Computed values

Q: What does r2SCAN give for YFe2AlC (space group Cmcm) (no spin)?
A: The cell volume per atom is 13.8 A^3/atom.

Task: estimate the r2SCAN+U+rVV10 result for Fe2O3 (space group C2/m).
Answer: cell volume per atom 11.0 A^3/atom
In experiments on Fe2O3 (R-3c), the volume is 10.04 Å³/atom (diffraction).

Task: estimate the r2SCAN+rVV10 result for orthorhombic MoP<sub>4</sub> (space group Pmc2<sub>1</sub>) (treated as non-magnetic).
Answer: cell volume per atom 17.4 A^3/atom

Q: What does r2SCAN give for Li5BiO (space group Pna21)?
A: The cell volume per atom is 15.3 A^3/atom.

Q: What does r2SCAN give for monoclinic Gd<sub>2</sub>Mg<sub>2</sub>O<sub>5</sub> (space group P2<sub>1</sub>/m)?
A: The cell volume per atom is 13.0 A^3/atom.

Q: What does r2SCAN+rVV10 give for trigonal SnNbSe<sub>4</sub> (space group P312)?
A: The cell volume per atom is 24.7 A^3/atom.

Task: estimate the r2SCAN+rVV10 result for BeGe2P2 (space group P222).
Answer: cell volume per atom 18.4 A^3/atom

Task: estimate the PBEsol result for cubic CuV<sub>2</sub>S<sub>4</sub> (space group F-43m).
Answer: cell volume per atom 15.9 A^3/atom